First-principles data

When rock-salt ZrN in Fm-3m is calculated with r²SCAN, the resistivity ρ at 300 K is 14.6 μΩ-cm. As measured, it has a resistivity of 13.6 μΩ cm (NaCl type, 298 K). We ran PBEsol on rock-salt MgSe in Fm-3m (+5.4% shear strain between [110] and [001]) and found that its calculated smallest direct gap is 2.206 eV. Measurements on unstrained MgSe (zinc blende, F-43m) find a band gap of 4.05 eV (300 K). When AlB2-type ScB2 in P6/mmm is calculated with CHGNet 0.3.0 (machine-learned potential), the V/N is 10.1 Å3/atom. Experimentally, it has a volume of 10.08 Å³/atom (diffraction). We ran SCAN on TiFe in Pm-3m and found that its average DOS within approximately ±0.4 eV of the Fermi level is 0.256 states/eV per atom. We ran SevenNet-l3i5 (machine-learned potential) on TiRu2 in I4/mcm and found that its ΔHf is -0.03 eV atom⁻¹. We ran PBEsol on fluorite-type PtAl2 in Fm-3m (+3% biaxial strain in the (110) plane) (remark: doubtful) and found that its E(ε) − E(0) is 13.40 meV/atom. We ran PBEsol on cubic Li3Bi in Fm-3m and found that its calculated smallest direct gap is 1.115 eV. When CdZn2Se3 in I-4m2 is calculated with r²SCAN, the calculated smallest direct gap is 1.508 eV. We ran PBE0 on zinc-blende CdTe ((001)-plane biaxial strain: +2.4%) and found that its calculated smallest direct gap is 1.945 eV. Measurements on unstrained CdTe (zinc blende, F-43m) find a band gap of 1.5 eV. When B3 AlP ((001)-plane biaxial strain: +1.5%) is calculated with PBEsol, the V/N is 20.7 Å3/atom. When ScAlN2 in P-4m2 is calculated with PBE, the V/N is 12.6 Å3/atom. We ran GW (G0W0@PBE) on beta-cristobalite SiO2 in I-42d and found that its calculated smallest direct gap is 8.938 eV. Experiment gives SiO2 (P42/mnm) an optical gap of 8.75 eV (single crystal, 290 K, optical absorption threshold). When TaRuNiAl in P4mm is calculated with PBEsol, the product of resistivity and electron mean free path, averaged over directions is 8.962 10⁻¹⁶ Ω m², the bulk resistivity × MFP, basal plane is 8.413 10⁻¹⁶ Ω m², the product of resistivity and electron mean free path along the c direction is 10.31 10⁻¹⁶ Ω m², the ν_VRH is 0.357, the polycrystalline longitudinal sound velocity is 5.194 km/s and the aggregate shear-wave velocity VS is 2.449 km/s. When NaCl-type CaTe ((001)-plane biaxial strain: +2%) is calculated with HSE06@PBE, the calculated smallest direct gap is 3.543 eV. When Sc2BC2 in I4/mmm is calculated with LDA, the average DOS within approximately ±0.2 eV of the Fermi level is 0.383 states/eV per atom. We ran GW (G0W0@PBE) on InGaAlP3 in P3m1 (+0.8% uniaxial deformation along [0001]) and found that its calculated bandgap energy is 1.83 eV.